Computed values

compound; symmetry; functional; atomic volume [Å3/atom]; lab value
CuPd4O5; Ama2; r2SCAN+U; 12; -
Mg2NiGa; P63/mmc; r2SCAN meta-GGA; 16; -
Mo4C15O4N3Cl8; Amm2; r2SCAN+rVV10; 14; -
R-niobium(V) oxide; C2/m; r2SCAN meta-GGA; 14; volume = 14.64 Å³/atom (diffraction)
CuReO4; I-4; r2SCAN+U; 23; -
KSc2InS4; P2/m; r2SCAN meta-GGA; 23; -
SnSiO4; P21/c; r2SCAN meta-GGA; 10; -
TaCu3Po4; P3m1; r2SCAN meta-GGA; 26; -
Sc3BN; R-3m; r2SCAN meta-GGA; 15; -
paratellurite (tellurium dioxide); -; r2SCAN meta-GGA; 15; volume = 14.70 Å³/atom (diffraction)
Ti6Si2N; P-62m; DFT (PBEsol); 14; -
Sc2WO6; P42/mnm; r2SCAN+U; 12; -